With MS1, we obtain for Fe3CrTa4 (No. 139) (I4/mmm-ordered, unlike-pair fraction 50%) a net magnetic moment μ of 0.24 μ_B/atom.
Calculations on MnK3Cl5 (No. 140) (ferromagnetic) with PBEsol yield a net magnetic moment μ of 0.56 μ_B/atom.
Calculations on Ni3Co7Fe2 (No. 8) with WC yield a net magnetic moment μ of 1.52 μ_B/atom.
With PBEsol, we obtain for CrV2TiN4 (No. 160) (using the TiNb2CrN4 cell parameters) (remark: doubtful) a net magnetic moment μ of 0.19 μ_B/atom.
Calculations on Al3Pt2U (No. 191) with r²SCAN (remark: not the ground state) yield a net magnetic moment μ of 0.41 μ_B/atom.
In the lab, Ru2CeAs2 (I4/mmm) shows a saturation moment per atom of 0.234 μB (powder, in a saturating field, along c, 2 K, high-field magnetisation along the easy axis). Calculations on Ru2CeAs2 (No. 139) with PBEsol yield a net magnetic moment μ of 0.08 μ_B/atom.
With optB86b-vdW, we obtain for Pt10NiPd (P2/m) a net magnetic moment μ of 0.06 μ_B/atom.
With PBEsol, we obtain for VBaCl6 (No. 148) (ferromagnetic alignment) a net magnetic moment μ of 0.13 μ_B/atom.
With AM05, we obtain for TiFe2In (P4/mmm) (spins parallel) a net magnetic moment μ of 0.19 μ_B/atom.
With PBEsol, we obtain for Ta3Fe5 (R32) a net magnetic moment μ of 0.72 μ_B/atom.
With r2SCAN+rVV10, we obtain for Ga2Co2Se5 (No. 164) a net magnetic moment μ of 0.22 μ_B/atom.
Calculations on SrMnPb (P4/nmm) with HISS (remark: not the ground state) yield a net magnetic moment μ of 1.63 μ_B/atom.
With vdW-DF-cx, we obtain for alpha-oxygen (O) (pressurized to 3 GPa) a net magnetic moment μ of 1.00 μ_B/atom.
With HSE06, we obtain for Cu2NdGeP (No. 107) a net magnetic moment μ of 0.62 μ_B/atom.
Calculations on Zn3FePt4 (No. 139) with rMS-RPBEl yield a net magnetic moment μ of 0.49 μ_B/atom.
With optPBE-vdW, we obtain for L12 GaFe3 (No. 221) (uniaxial strain ε = +0.75% along [111]) a net magnetic moment μ of 1.74 μ_B/atom.